Benchmark for C24H16F4I2N2 (P-1)

Volume
- experiment: 11.66 Å³/atom (173 K, diffraction)
- calculated, PET-OMat-S+D3(BJ) (machine-learned potential): 11.47 Å³/atom
- calculated, rVV10: 11.22 Å³/atom
- calculated, r2SCAN+rVV10: 10.96 Å³/atom